First-principles data

## ZnRuGa (Cmcm)
DFT (r2SCAN) results
calculated band gap: 0.00 eV

## TiIr (P4/mmm)
optB88-vdW results
volume: 15.1 Å³/atom
expt.: volume 15.21 Å³/atom (diffraction)

## HfCuGa (P-6m2)
hybrid DFT (HSE06) results
formation energy: -0.43 eV/atom

## NiCo5 (P2/m), constrained to the NiCu5 lattice
HISS results
remark: doubtful: the cell isn't fully relaxed
calculated band gap: 0.00 eV

## Ta5V (P4/mmm)
SevenNet-l3i5 (machine-learned potential) results
elastic constant C44: 17.94 GPa
Poisson's ratio (Hill average): 0.440
longitudinal speed of sound in a polycrystal: 3.800 km/s
transverse speed of sound in a polycrystal: 1.248 km/s
elastic Debye temperature: 162.9 K

## SrGaN (P4/nmm)
MACE-MPA-0 (machine-learned potential) results
volume: 19.3 Å³/atom

## Li2SiSe3 (Cc)
DFT (r2SCAN) results
static dielectric constant: 7.2

## B4PAsSb2 (Pmm2), P = 6 GPa
hybrid DFT (HSE06) results
calculated smallest direct gap: 0.869 eV

## Co2PtPdSi2 (P4mm), uniaxially strained by +2.25% along [110]
DFT (r2SCAN) results
density of states within about 0.2 eV of the Fermi level: 0.672 states/eV per atom
energy relative to the unstrained cell: 4.257 meV/atom
uniaxial stress, positive in tension: 4.901 GPa

## SrInO6I (P312)
DFT (PBEsol) results
formation energy: -1.48 eV/atom

## Ca2PdIn (P4/mmm)
PET-OMat-S (machine-learned potential) results
remark: doubtful: it relaxed to a cell whose proportions differ from the given one's by over 8%; without LO-TO splitting
highest zone-center phonon: 224 cm-1

## Ca4O3 (P-43m)
DFT (PBEsol) results
lowest optical phonon at the zone centre (negative if imaginary): 165.5 cm⁻¹
mean lattice thermal conductivity at 300 K: 14.26 W/(m K)
mean lattice thermal conductivity at 300 K with a single isotope of each element: 14.59 W/(m K)

## Pb5SnS4Se2 (P-3m1)
mTASK results
calculated band gap: 1.21 eV

## MgSi4 (I4/m)
hybrid DFT (HSE06) results
remark: doubtful: it includes the strain energy of another functional's geometry
formation energy: 0.37 eV/atom

## ilmenite-type zinc metastannate (R-3), ε_biax = -1.5% in the (0001) plane
DD-r²SCANH results
calculated smallest direct gap: 4.599 eV
expt.: unstrained ZnSnO3 (R-3): band gap 3.7 eV (powder, optical absorption)

## SrRuTeO6 (P312), uniaxially strained by -0.8% along [0001]
HSEsol results
largest spin moment on one atom: 1.561 μB

## SrZrTeO6 (P312)
hybrid DFT (HSE06) results
calculated band gap: 4.55 eV

## Ti3Pt3GeSi2 (Imm2)
hybrid DFT (HSE06) results
calculated band gap: 1.68 eV

## Ag4CuAu3Sb4 (I-42m)
DFT (r2SCAN) results
volume: 20.8 Å³/atom

## Au10ZnAg (C2/m)
BEEF-vdW results
calculated band gap: 0.00 eV

## CdSn2Se2Te (P3m1)
optB86b-vdW results
remark: doubtful: it includes the strain energy of another functional's geometry
formation energy: -0.42 eV/atom

## Hf3Ru2Ni (P4/mmm)
r²SCAN+rVV10 results
density of states within about 0.2 eV of the Fermi level: 0.647 states/eV per atom

## GaB2N2P (I-4m2), P = 9 GPa
AM05 results
calculated smallest direct gap: 0.831 eV

## HfMnAu4 (P4/mmm)
DFT (PBEsol) results
density of states within about 0.2 eV of the Fermi level: 0.429 states/eV per atom
spin polarisation near the Fermi level: 16.31 %
shear modulus (Hill average): 46.71 GPa
Young's modulus (Hill average): 127.7 GPa
elastic constant C11: 179.2 GPa
elastic constant C12: 155.7 GPa